MACE-MPA-0 (machine-learned potential) run on NaCl-type BaTe, uniaxial strain ε = +1.2% along [001] finished: strain energy = 1.336 meV/atom, tension-positive uniaxial stress = 0.786 GPa
DFT (PBE) run on L21 FeCo₂Ge finished: magnetization M = 1.4 Bohr magnetons per atom; vs experiment: saturation moment per atom 1.435 μB (full-Heusler)
r2SCAN meta-GGA run on IrCo2 (space group I4/mcm) finished: magnetization M = 1.5 Bohr magnetons per atom
GFN1-xTB (tight binding) run on ordered Ga₀.₇₅Al₀.₂₅P (space group P4̄m2) finished: C44 = 43.16 GPa, Hill-averaged Poisson ratio = 0.288, HV (empirical estimate) = 5.192 GPa, longitudinal sound velocity vl (polycrystalline) = 5.861 km/s, speed of sound (shear waves, polycrystal) = 3.198 km/s, Debye temperature ΘD from the average sound velocity = 377.7 K